## CsO12SeTeV3 (No. 173), start: r²SCAN
GW (G0W0@r2SCAN) results
calculated band gap: 4.37 eV

## H3ISr2 (No. 164)
HSE06 results
calculated band gap: 3.02 eV

## Be2MgP2 (No. 164)
HSE06 results
calculated band gap: 1.29 eV

## SrBeBiH (P3m1)
HSE06 with spin-orbit coupling results
calculated band gap: 1.26 eV

## CTi3Tl (No. 221)
PBEsol results
calculated band gap: 0.00 eV

## InNaTe4Zn2 (No. 31)
r2SCAN results
calculated band gap: 1.54 eV

## Bi2Pb2Se5 (No. 164)
HSE06 results
calculated band gap: 0.92 eV

## Al4C3 (No. 227)
HSE06 results
calculated band gap: 1.89 eV
measured: Al4C3 (R-3m): band gap = 2.3 eV (single crystal, optical absorption)